DFT results

PBEsol predicts that a Pb dopant on a Pt site in rhombohedral Al3CuNiPt (No. 160) (14.3% Pb doping) has a density of states within about 0.4 eV of the Fermi energy of 0.498 states/eV per atom.

PBE predicts that Ge substituting for N (site 3 of 6) in InGa3Al2N6 (P3m1) (1 in 18) (remark: doubtful: the moment doesn't fit the electron count, so bands are partly filled on this k-mesh) has a total spin moment per cell of 0.626 μ_B and a maximum atom-resolved spin moment of 0.132 μ_B.

r2SCAN gives an O dopant on a N site in titanium nitride (site fraction 1/16) a density of states within about 0.4 eV of the Fermi energy of 0.405 states/eV per atom.

r2SCAN gives the (001) delta′-dititanium nitride surface (11.0 Å thick layer) (remark: doubtful: it includes the strain energy of another functional's geometry) a surface energy γ of 2.02 J/m².

PBE predicts that a (110) film of CoSi (about 10 Å thick, with Ni for the outermost Co) has a magnetic moment of 0.16 Bohr magnetons per atom.

PBEsol gives neutral antisite As on the Se sublattice (site 3 of 3) in rhombohedral Ni4As3Se5 (No. 146) (24-atom supercell) a mean outward relaxation of the nearest neighbours around the defect of -0.014 Å and a largest displacement of a host atom of 0.024 Å.

HSE06@PBE gives orthorhombic Si3Ge2C3 (No. 42) a calculated lowest direct bandgap of 1.109 eV.

revPBE predicts that the (110) surface of MoB4 (Immm) (10.1 Å film) has a work function Φ of 4.92 eV.

PBEsol predicts that tetragonal YLaP2O8 (No. 119) (remark: doubtful) has a hole effective mass (harmonic mean over directions) of 3.360 m0.

TPSS predicts that a C dopant on a B site in hexagonal CrTiB4 (No. 191) (6.25% C doping) has a density of states within about 0.4 eV of the Fermi energy of 0.358 states/eV per atom, a spin polarisation near the Fermi level of 57.75 %, a total spin moment per cell of 8.784 μ_B and a maximum atom-resolved spin moment of 2.158 μ_B.

RPBE gives a free-standing 2D crystal of AlPS3 (remark: doubtful: it includes the strain energy of another functional's geometry) a ΔE_f of -0.35 eV/atom.

RPBE gives the neutral P self-interstitial in trigonal Al2InP3 (No. 156) (24-atom supercell) (remark: doubtful: the moment doesn't fit the electron count, so bands are partly filled on this k-mesh) a calculated widest band gap in the vicinity of the Fermi level of 0.333 eV and a calculated highest occupied to lowest unoccupied eigenvalue gap of 0.000 eV.

LDA gives a free-standing 2D crystal of rhombohedral germanium selenide (2-layer) (remark: doubtful) an IP of 5.60 eV. Experiment gives GeSe (orthorhombic layered, Pnma) an ionisation energy of 5.48 eV (XPS).

MACE-MPA-0 (machine-learned potential) predicts that the (11-20) A-type yttrium oxide surface (No. 164) (7.3 Å thick layer) has a surface energy γ of 1.35 J/m². Experiment gives Y2O3 (cubic, Ia-3) a mean surface energy of 1.66 J/m² (surface enthalpy).

PBE gives anatase-type zirconia (No. 141) a calculated lowest direct bandgap of 4.121 eV. Experimentally, ZrO2 (monoclinic, P21/c) has a smallest direct gap of 5.3 eV (electron energy loss spectroscopy).

PBE predicts that a neutral vacant La site in tetragonal Ga6PdLa (No. 123) (32-atom supercell) has a mean outward relaxation of the nearest neighbours around the defect of -0.031 Å and a largest displacement of a host atom of 0.093 Å.